DFT results

We ran r2SCAN meta-GGA on a two-dimensional (2D) nanosheet of InGaSeS and found that its calculated bandgap energy is 2.30 eV.
We ran DFT-LDA on Ga substituting for Si (site 6 of 8) in Hf2ZrTiSi8 (Pm) (1 in 16) and found that its substitution energy E_sub is 0.08 eV.
When the (110) surface of SrZn2Ag (P4/mmm) (9.7 Å film) is calculated with RPBE, the D(E) averaged from about 0.2 eV below to about 0.2 eV above E_F is 0.557 states/eV per atom.
When the Va_{Ta} (q = 0) defect in C15 TaV2 (24-atom cell, Ta-rich) is calculated with r2SCAN meta-GGA, the formation enthalpy is 5.81 eV.
When bulk GeO2 (rutile, P42/mnm) is measured, the band gap is 4.68 eV (10 K, optical absorption). We ran AM05 on a (110) slab of tetragonal germanium dioxide (12.5 Å film) and found that its calculated smallest valence-to-conduction band gap at the same k-point is 1.369 eV.
We ran PW91 on ZrV2CN2 (P3m1) and found that its D(E) averaged from about 0.4 eV below to about 0.4 eV above E_F is 0.655 states/eV per atom.
When a neutral Ge vacancy (site 2 of 6) in Ge6Si (C2/m) (56-atom cell, Ge-rich) is calculated with revPBE (remark: doubtful: it includes the strain energy of another functional's geometry), the formation enthalpy is 1.57 eV.
Measurements on Mo (Im-3m) find a volume of 15.58 Å³/atom (diffraction). When Mo (Im-3m) is calculated with DFT (PBEsol), the atomic volume is 15.3 Å3/atom.
In the lab, bulk In2O3 (cubic, Ia-3) shows a band gap of 2.8 eV. When a (0001) slab of indium oxide (In2O3) (P3121, #152) (4.9 Å film) is calculated with DFT (PBEsol), the calculated bandgap energy is 1.13 eV.
When the Vac_{As} (q = 0) defect in Zn2SiGeAs4 (I-4, #82) (40-atom cell) is calculated with PBE+D3, the calculated largest spacing between adjacent energy levels near the Fermi level is 0.308 eV and the calculated HOMO-LUMO gap is 0.000 eV.
We ran r2SCAN meta-GGA on the B_{Ge} defect (site 5 of 7) in ordered Si0.125Ge0.875 (P3m1, #156) (1 in 28) (remark: doubtful: it includes the strain energy of another functional's geometry) and found that its substitution energy E_sub is 0.98 eV.
When PtCuTe2 (P4/mmm) is calculated with r2SCAN meta-GGA, the atomic volume is 21.0 Å3/atom.
We ran r2SCAN meta-GGA on ScZnAlO4 (R3m) and found that its electron effective mass m* is 0.43 m_0.
We ran MACE-MPA-0 (machine-learned potential) on HfSnSi2O8 (P1, #1) and found that its bulk modulus B is 33 GPa.
In the lab, Au (fcc, Fm-3m) shows a mean surface energy of 1.4 J/m². We ran DFT (PBEsol) on a (0001) slab of hcp gold (7.2 Å film) (remark: doubtful: the k-mesh, or the interpolation on it, may be too coarse) and found that its surface energy per unit area is 0.95 J/m^2.
We ran HSE06 hybrid DFT on the (100) surface of HfTiO4 (C2) (7.3 Å film) and found that its E_vac − E_CBM is 3.98 eV.
When the Cl_{Se} defect (site 4 of 5) in Pt3SSe5 (P3m1, #156) (20% Cl) is calculated with r2SCAN meta-GGA, the D(E) averaged from about 0.4 eV below to about 0.4 eV above E_F is 0.423 states/eV per atom.
When the Sn_{Pb} defect in rock-salt lead sulfide (1 in 16) is calculated with DFT-LDA (remark: doubtful: it includes the strain energy of another functional's geometry), the substitution energy E_sub is 0.23 eV.
We ran DFT (PBEsol) on F substituting for O (site 2 of 3) in BaSrHf2O6 (Imm2) (4.17% F) and found that its calculated largest spacing between adjacent energy levels near the Fermi level is 3.931 eV and its calculated HOMO-LUMO gap is 0.000 eV.
We ran PBE+D3(BJ) on Hf2TiS6 (C2/m, #12) and found that its m_h* (harmonic average over directions) is 0.546 m_0.
When a vanadium substitutional on molybdenum in a sheet of molybdenum diselenide (MoSe2) (25% V) is calculated with DFT-LDA (remark: doubtful: the moment doesn't fit the electron count, so bands are partly filled on this k-mesh), the total spin magnetic moment of the cell is 0.516 μB and the maximum spin magnetic moment on a single atom is 0.311 μB.
We ran DFT-LDA on a two-dimensional (2D) nanosheet of HfPtS2Se2 (Pm, #6) (2 layers) (remark: doubtful: the gap is so narrow that the bands may be inverted) and found that its electron effective mass m* is 0.45 m_0.
When NbMoCN (P3m1) is calculated with DFT (PBE), the Debye temperature Θ_D from the average sound velocity is 728.7 K.
We ran r2SCAN meta-GGA on a two-dimensional (2D) nanosheet of WTiTe3Se and found that its D(E) averaged from about 0.4 eV below to about 0.4 eV above E_F is 0.495 states/eV per atom.
When Nb4TiN5 (I4/mmm, #139) is calculated with PET-MAD-S 1.6 (machine-learned potential), the atomic volume is 10.5 Å3/atom.
We ran DFT (PBE) on the Vac_{Li} (q = 0) defect (4-fold site) in Li4ZnCd3As4 (P-43m, #215) (24-atom cell, from the pure elements) and found that its formation enthalpy is 1.57 eV.
When the Bi_{Ge} defect in Ge3Hf3N8 (P-6, #174) (1 in 6) is calculated with DFT (PBE) (remark: doubtful), the total spin magnetic moment of the cell is 0.333 μB and the maximum spin magnetic moment on a single atom is 0.067 μB.
When a neutral Li interstitial in CdS (I-4m2) (under -0.5% of biaxial strain in the (001) plane, 32-atom cell, S-rich) is calculated with r2SCAN meta-GGA (remark: doubtful: it includes the strain energy of another functional's geometry), the formation enthalpy is -0.46 eV.
When NaLiTaNbO6 (R3, #146) is calculated with DFT-LDA, the formation enthalpy is -2.92 eV/atom.
We ran DFT (PBEsol) on the (100) surface of V3B2 (P4/mbm) (8.5 Å film) and found that its electron work function is 4.21 eV.
We ran PBE+D3(BJ) on Ge substituting for Ga (site 1 of 4) in Ga4Se3S (P3m1) (1 in 16) (remark: doubtful) and found that its substitution energy E_sub is 1.59 eV.
When a (110) slab of B2 MgSc (Pm-3m, #221) (15.1 Å film) is calculated with DFT (PBEsol), the calculated bandgap energy is 0.00 eV.